First-principles data

Within a calculation of Ce³⁺'s light (PBEsol ΔSCF and a learned potential's force constants), Ca2Si5N8 (Cc) is found to have a spectral width of each of the two Ce³⁺ luminescence bands at T = 300 K of 238 meV.
LaMgSiO4F (C2/c) was studied in a calculation of Ce³⁺'s light (r²SCAN+U ΔSCF and a learned potential's force constants), where its spectral width of each of the two Ce³⁺ luminescence bands at T = 300 K equals 225 meV.
Sr2Si5N8 (Pmn2_1) was studied in a calculation of Ce³⁺'s light (PBEsol ΔSCF and a learned potential's force constants), where its spectral width of each of the two Ce³⁺ luminescence bands at T = 300 K equals 239 meV.
CsGdI4 (Pbcm) was studied in a calculation of Ce³⁺'s light (PBEsol ΔSCF and a learned potential's force constants), where its spectral width of each of the two Ce³⁺ luminescence bands at T = 300 K equals 176 meV.
Ca3SiO5 (P4/ncc) was studied in a calculation of Ce³⁺'s light (r²SCAN+U ΔSCF and a learned potential's force constants), where its spectral width of each of the two Ce³⁺ luminescence bands at T = 300 K equals 274 meV.
tristrontium silicate (P4/ncc) (site: Sr1) was studied in a calculation of Ce³⁺'s light (PBEsol ΔSCF and a learned potential's force constants), where its spectral width of each of the two Ce³⁺ luminescence bands at T = 300 K equals 225 meV.
Within a calculation of Ce³⁺'s light (r²SCAN+U ΔSCF and a learned potential's force constants), Sr2LaAlO5 (P2_1/c) is found to have a spectral width of each of the two Ce³⁺ luminescence bands at T = 300 K of 247 meV.
gadolinium pyrosilicate (P2_1/c) (site: Gd2) was studied in a calculation of Ce³⁺'s light (r²SCAN+U ΔSCF and a learned potential's force constants), where its spectral width of each of the two Ce³⁺ luminescence bands at T = 300 K equals 270 meV.
Within a calculation of Ce³⁺'s light (PBEsol ΔSCF and a learned potential's force constants), Cs2LuYSi2S8 (P2_1) is found to have a spectral width of each of the two Ce³⁺ luminescence bands at T = 300 K of 226 meV.